Computed values

At the r2SCAN level, monoclinic Sc2GeO5 in C2/c shows a VB1–VB2 splitting of 0.06 eV.
According to r2SCAN+rVV10, rhombohedral barium calcium telluride BaCaTe2 in R-3m has an electron mass m* in the basal (ab) plane of 0.38 mₑ and an electron effective mass along c of 0.37 mₑ.
According to r2SCAN+rVV10, C22H18N2O4 in P-1 has a hole effective mass along a of 1.1 mₑ.
According to r2SCAN+rVV10 shifted to the HSE06 gap, orthorhombic Sr2Sb2S5 in Ima2 has a RI (long-wavelength limit) of 2.83, a high-frequency relative permittivity of 8.02, an optical constant n at 589 nm of 3.42, a birefringence in the long-wavelength limit of 0.145, a refractive-index anisotropy at 589 nm of 0.479 and a photon energy hν at the 1 per micron onset of direct absorption of 1.34 eV.
According to r2SCAN, orthorhombic vanadium chromium phosphide VCrP in Ima2 has a ΔE_f of -0.64 eV/atom.
At the r2SCAN level, tetragonal La5Rh2Sn intermetallic in I4/mcm shows a DOS at E_F of 0.82 per eV per atom.
According to r2SCAN+rVV10, Cs2ReOCl5 in I4mm has a Cs-site V_zz of 5.74 ×10²¹ V/m², a (V_xx − V_yy)/V_zz at the Cs site of 0.24, a size of the Cs NMR quadrupolar coupling C_Q of 0.476 MHz, a highest-frequency Cs NQR line of 0.101 MHz, a Re-site V_zz of 27.5 ×10²¹ V/m² and a (V_xx − V_yy)/V_zz at the Re site of 0.00.
At the r2SCAN+rVV10 level, monoclinic rubidium cadmium neptunium selenide Rb2CdNp2Se6 in C2/m shows an energy above the hull (EAH) of 51 meV/atom, an E_coh of 4.05 eV/atom, a volumetric mass density of 5.72 g/cm³ and a SOC-corrected formation energy of -1.405 eV/atom.
According to r2SCAN, rhombohedral barium vanadium selenide BaV6Se8 in R-3 has a ΔE_f of -1.11 eV/atom.
At the r2SCAN level, orthorhombic potassium pentafluorotellurate(IV) in Pbcm shows an electron occupation of the 2p subshell per fluorine atom of 5.6 and a mean energy of the filled fluorine 2p states measured from the valence band edge of -2.81 eV.
According to r2SCAN, orthorhombic NbRh3Zn2 intermetallic in Cmmm has an avg. Im ε_inter for λ from 800 to 2500 nm of 33.
According to r2SCAN+rVV10, monoclinic C12H12Cl4Cu2N6 in C2/c has a N–H nearest-neighbor distance of 1.02 angstrom, a C–H nearest-neighbor distance of 1.08 angstrom, a C–N nearest-neighbor distance of 1.32 angstrom, a Cu–N nearest-neighbor distance of 1.99 angstrom, a Cu–Cl nearest-neighbor distance of 2.25 angstrom and a H–Cl nearest-neighbor distance of 2.26 angstrom.
According to r2SCAN, tetragonal silver cadmium oxide Ag2CdO4 in I41/amd has a pressure derivative of the band gap of -35.8 meV/GPa, a theoretical band gap volume deformation potential of 2.23 eV and an inverse volume compressibility of 62.3 GPa.
According to r2SCAN, SrAuGe in P63/mmc has a mean Sr Bader volume of 19.6 Å3, a mean Au Bader volume of 30.6 Å3 and a mean Ge Bader volume of 26.2 Å3.
According to r2SCAN, rhombohedral Eu2NH in R-3m has a size of the N NMR quadrupolar coupling C_Q of 0.317 MHz, a highest-frequency N NQR line of 0.238 MHz and a H-site V_zz of 0.04 ×10²¹ V/m².
At the r2SCAN+rVV10 level, orthorhombic AgTlTeO3 in Iba2 shows a Tl-site V_zz of -11.2 ×10²¹ V/m², a (V_xx − V_yy)/V_zz at the Tl site of 0.98, an Ag-site V_zz of -6.25 ×10²¹ V/m², a (V_xx − V_yy)/V_zz at the Ag site of 0.98, a Te-site V_zz of -42.8 ×10²¹ V/m² and a (V_xx − V_yy)/V_zz at the Te site of 0.07.
According to r2SCAN, orthorhombic copper manganese vanadium sulfide CuMnVS4 in Imma has an electron occupation of the 3p subshell per sulfur atom of 4.7 and a sulfur 3p band centre (filled states only, Fermi level at zero) of -3.84 eV.
At the r2SCAN+rVV10 level, trigonal bismuth(III) iodide in P-31m shows a pressure derivative of the band gap of -163 meV/GPa, a theoretical band gap volume deformation potential of 1.85 eV, a theoretical a_V (lowest direct gap) of 1.85 eV and an inverse volume compressibility of 11.3 GPa. When BiI3 (trigonal layered R-3) is measured, the bulk modulus is 14 GPa (synchrotron XRD in diamond anvil cell).
According to r2SCAN+rVV10, hexagonal Au2Bi3 intermetallic in P63/mmc has an elastic shear modulus of 9.2 GPa, an elastic modulus (E) of 26.5 GPa, a lateral contraction ratio ν of 0.45, a volumetric mass density of 12.6 g/cm³, an inverse volume compressibility of 80.6 GPa and a universal elastic anisotropy index of 1.3.
At the r2SCAN+U level, monoclinic strontium cobalt iron oxide Sr6Co3FeO12 in C2 shows a ΔE_f of -2.31 eV/atom.
According to r2SCAN+rVV10, monoclinic LaSb3Te6 in P21/m has an energy above the hull (EAH) of 33 meV/atom, an E_coh of 3.31 eV/atom, a volumetric mass density of 6.13 g/cm³ and a SOC-corrected formation energy of -0.537 eV/atom.
At the r2SCAN+rVV10 level, rhombohedral sodium plutonium hafnium telluride Na4Pu3HfTe8 in R-3m shows a ΔE_f of -1.27 eV/atom.
At the r2SCAN level, tetragonal Ba4CuGa4 intermetallic in P42/nmc shows a DOS at E_F of 0.25 per eV per atom.
At the r2SCAN level, trigonal cuprous hexafluoroantimonate in P-31c shows a cell volume per atom of 14.1 A^3/atom.